DFT results

compound  symmetry  case  functional  remark  result  measured
PtPdSi2  Pmn21  -1% uniaxial strain along [010]  PET-MAD-S 1.6 (machine-learned potential)  -  atomic volume 14.9 Å^3/atom  -
HgS<sub>3</sub>Zn<sub>2</sub>  P3m1  -1% biaxial strain in the (0001) plane  DFT-r2SCAN  -  CBM effective mass 0.15 m₀  -
layered LiNiO2  R-3m  -  DFT-PBEsol  -  near-Fermi-level density of states (DOS, window half-width ≈ 0.2 eV) 0.591 states/eV per atom; mean magnitude of the group velocity on the Fermi surface 1.650 10⁵ m/s; spin polarisation near the Fermi level 99.89 %; maximum spin magnetic moment on a single atom 0.736 μ_B  -
Bi<sub>3</sub>Ca  Pm-3m  -  DFT (LDA)  -  ΔH<sub>f</sub> -0.44 eV/atom  -
GeScSiTa  Pmc2<sub>1</sub>  -  SevenNet-l3i5 (machine-learned potential)  -  polycrystalline shear modulus in the Voigt-Reuss-Hill approximation 52.39 GPa; aggregate Young's modulus Y (VRH) 140.7 GPa  -
MoNbS<sub>2</sub>Se<sub>2</sub>  P-6m2  -  PBE+D3(BJ)  -  ΔH<sub>f</sub> -0.88 eV/atom  -
CKNTe  Pbcm  -  LAK  -  atomic volume 26.0 Å^3/atom  -
Pb5HfMn4O15  Cmm2  -  PBE+U  -  ΔH<sub>f</sub> -1.88 eV/atom  -
Cl<sub>9</sub>In<sub>5</sub>  R-3c  +2.4% biaxial strain in the (0001) plane  DFT-PBEsol  -  CBM effective mass 0.61 m₀  -
AgFe<sub>5</sub>Ni<sub>4</sub>Pt<sub>2</sub>  Pmm2  +2.25% shear strain between [010] and [001]  TPSS  -  computed band gap 0.00 eV  -
CN<sub>2</sub>NbW<sub>2</sub>  P3m1  -  DFT-PBE  -  near-Fermi-level density of states (DOS, window half-width ≈ 0.2 eV) 0.337 states/eV per atom; unscreened plasma energy averaged over polarisation directions 4.233 eV; bare in-plane plasma frequency ω<sub>p</sub>,ab 4.500 eV; Drude plasma frequency for light polarized along c 3.641 eV; bulk resistivity × MFP, directional mean 13.17 10⁻¹⁶ Ω m²; (ρλ)_ab 12.07 10⁻¹⁶ Ω m²  -
B1 PbSe  -  -2% uniaxial strain along [111]  PET-OMAD-S (machine-learned potential)  -  atomic volume 28.3 Å^3/atom  unstrained PbSe (Fm-3m): volume 28.67 Å³/atom (298 K, diffraction)
MnZn  Pm-3m  -  revPBE  not the ground state  magnetic moment 1.64 Bohr magnetons per atom  -
GeNa<sub>2</sub>O<sub>3</sub>  Cmc2<sub>1</sub>  -  DFT-PBEsol  -  ΔH<sub>f</sub> -1.85 eV/atom  -
CGe<sub>2</sub>Si<sub>2</sub>Sn  Imm2  +2.4% biaxial strain in the (010) plane  DFT-PBE  -  first-shell C bond distance (max.) 1.899 Å; strain perpendicular to the (010) plane -0.935 %  -
HfSnO4  I41md  at 15 GPa  DFT-PBE  -  orientationally averaged effective hole mass (harmonic average) 1.828 m₀  -
Ge<sub>4</sub>PbSi<sub>7</sub>  Cm  -  DFT-r2SCAN  -  ΔH<sub>f</sub> 0.12 eV/atom  -
ordered MoTiSi<sub>1.5</sub>Ge<sub>0.5</sub>  Pm  +1% biaxial strain in the (001) plane  DFT-PBEsol  -  a-axis length 5.159 Å; cell parameter along the b axis 2.981 Å; cell length c 7.783 Å; theoretical density 6.167 g/cc; mean NN distance 2.558 Å; shortest Ge nearest-neighbour distance 2.593 Å  -
GeO<sub>6</sub>Si<sub>2</sub>  C2  -0.8% biaxial strain in the (010) plane  MACE-MPA-0 (machine-learned potential)  -  atomic volume 13.4 Å^3/atom  -
W2SSe3  P3m1  -  LDA (VWN)  -  CBM effective mass 0.46 m₀  -
Zn3P2O8  C2/c  +0.8% uniaxial strain along [010]  DFT-PBE  -  CBM effective mass 0.44 m₀  -
HfTe2  P-3m1  -1.2% uniaxial strain along [0001]  DFT-r2SCAN  -  near-Fermi-level density of states (DOS, window half-width ≈ 0.2 eV) 0.220 states/eV per atom; mean magnitude of the group velocity on the Fermi surface 4.675 10⁵ m/s  -
N<sub>4</sub>SiZr<sub>2</sub>  Pm  -  HSE06@PBE  -  computed minimum direct band gap 3.275 eV  -
ordered Ba<sub>0.5</sub>Ca<sub>0.5</sub>ZrO<sub>3</sub>  P4/mmm  on the lattice of BaSrZr2O6  HSE06@PBE  -  computed band gap 5.11 eV  -
WBiI  P-6m2  -  rev-vdW-DF2  -  atomic volume 25.5 Å^3/atom  -
ordered MgTe<sub>0.25</sub>Se<sub>0.75</sub>  R3m  -2% biaxial strain in the (0001) plane  DFT-r2SCAN  -  CBM effective mass 0.21 m₀  -
Sn4S3Se5  Cm  +2% biaxial strain in the (100) plane  SevenNet-l3i5+D3(BJ) (machine-learned potential)  -  atomic volume 25.2 Å^3/atom  -
Ga<sub>3</sub>P<sub>2</sub>Sb  P3m1  -  DFT-PBE  without LO-TO splitting  ω<sub>max</sub>(Γ) 342 cm^-1  Ga3P2Sb (alloy, F-43m): highest zone-centre phonon 335 cm⁻¹ (film, Raman scattering)
TiMoN  P21/c  -  DFT-PBE  -  bulk modulus K 203 GPa  -
Zr2CN  P4/mmm  +0.75% uniaxial strain along [100]  vdW-DF-cx  -  DOS(E<sub>F</sub>) 0.245 states/eV per atom; mean magnitude of the group velocity on the Fermi surface 7.970 10⁵ m/s; E<sub>strained</sub> − E<sub>unstrained</sub> 0.927 meV per atom; longitudinal stress in uniaxial tension (+) or compression (−) 3.107 GPa  -
AlCTiW  R3m  -  DFT-PBE  -  theoretical density 8.180 g/cc; mean NN distance 2.282 Å; a-axis length 3.029 Å; cell length c 20.75 Å; average Al-site bond length (12 nearest neighbors) 2.954 Å  -
BiNiO<sub>3</sub>  P4mm  -  DFT-PBEsol  -  near-Fermi-level density of states (DOS, window half-width ≈ 0.2 eV) 0.347 states/eV per atom  -